{"formula": "K₃RbCr₂O₈", "sg": "P3̄m1, No. 164", "xc": "r2SCAN", "remark": "doubtful: it includes the strain energy of another functional's geometry", "E_f [eV atom⁻¹]": -2.1}
{"formula": "KAgTa₂O₆", "sg": "R32, No. 155", "xc": "MACE-MPA-0 (machine-learned potential)", "remark": "doubtful", "E_f [eV atom⁻¹]": -2.5}
{"formula": "ScCu₂InO₄", "sg": "P312, No. 149", "xc": "SCAN", "remark": "doubtful: it includes the strain energy of another functional's geometry", "E_f [eV atom⁻¹]": -2.0}
{"formula": "CSi₃O₈", "sg": "R3m, No. 160", "xc": "LDA", "remark": "doubtful: it includes the strain energy of another functional's geometry", "E_f [eV atom⁻¹]": -2.4}
{"formula": "Li2Sn5", "sg": "P4/mbm", "xc": "PBEsol", "E_f [eV atom⁻¹]": -0.2}
{"formula": "Pb3C2Ge", "sg": "Imm2", "xc": "LAK", "remark": "doubtful: it includes the strain energy of another functional's geometry", "E_f [eV atom⁻¹]": 1.2}
{"formula": "Ge5As3", "sg": "P4/mmm", "case": "P4/mmm order with 42% unlike pairs", "xc": "PET-OMAD-S (machine-learned potential)", "E_f [eV atom⁻¹]": 0.1}
{"formula": "KLaSn₂O₆", "sg": "P4/mmm, No. 123", "xc": "LDA", "remark": "doubtful: it includes the strain energy of another functional's geometry", "E_f [eV atom⁻¹]": -2.5}
{"formula": "Al₃PAs₂", "sg": "I4̄m2, No. 119", "xc": "PBE", "E_f [eV atom⁻¹]": -0.5}
{"formula": "Zn₃SSeTe", "sg": "Imm2, No. 44", "xc": "PBE", "E_f [eV atom⁻¹]": -0.6}
{"formula": "hexagonal magnesium diboride", "xc": "PBE", "E_f [eV atom⁻¹]": -0.1, "measured": "formation enthalpy = -51.5 kJ/mol (calorimetry)"}
{"formula": "tantalum phosphide", "sg": "P6̄2m, No. 189", "xc": "PBEsol", "E_f [eV atom⁻¹]": -0.4}
{"formula": "InBAl₄N₆", "sg": "P3m1, No. 156", "xc": "LDA", "remark": "doubtful: it includes the strain energy of another functional's geometry", "E_f [eV atom⁻¹]": -1.2}
{"formula": "MoReSe₄", "case": "2D form", "xc": "PBE", "E_f [eV atom⁻¹]": -0.4}
{"formula": "Sc₃InAlN₅", "sg": "Cm, No. 8", "xc": "PBEsol", "remark": "doubtful: it includes the strain energy of another functional's geometry", "E_f [eV atom⁻¹]": -1.4}
{"formula": "NbTiSi₄", "sg": "F222, No. 22", "xc": "PET-OMat-S (machine-learned potential)", "E_f [eV atom⁻¹]": -0.6}
{"formula": "Ga₂AlN₃", "sg": "P3m1, No. 156", "case": "P3m1 ordered phase, 33% dissimilar pairs", "xc": "LDA", "E_f [eV atom⁻¹]": -1.1}
{"formula": "ScV₂N₂Br", "sg": "P6̄m2, No. 187", "xc": "PBEsol", "E_f [eV atom⁻¹]": -1.1}
{"formula": "Zn₃In₂S₆", "sg": "P3m1, No. 156", "xc": "PBE+D3", "remark": "doubtful: it includes the strain energy of another functional's geometry", "E_f [eV atom⁻¹]": -0.8}
{"formula": "Bi3SbSeTe5", "sg": "Cm", "xc": "r2SCAN", "E_f [eV atom⁻¹]": -0.3}
{"formula": "Mn₆OF₁₁", "sg": "Amm2, No. 38", "xc": "PBE+U", "E_f [eV atom⁻¹]": -2.8}
{"formula": "Ge₂Ga₂Te₅", "sg": "P3̄m1, No. 164", "xc": "PET-OMat-S (machine-learned potential)", "remark": "doubtful: it includes the strain energy of another functional's geometry", "E_f [eV atom⁻¹]": -0.1}
{"formula": "CuSn2", "sg": "I4/mmm", "xc": "PBE", "E_f [eV atom⁻¹]": 0.1}
{"formula": "lutetium tantalate", "sg": "I4̄m2, No. 119", "xc": "WC", "remark": "doubtful: it includes the strain energy of another functional's geometry", "E_f [eV atom⁻¹]": -3.2}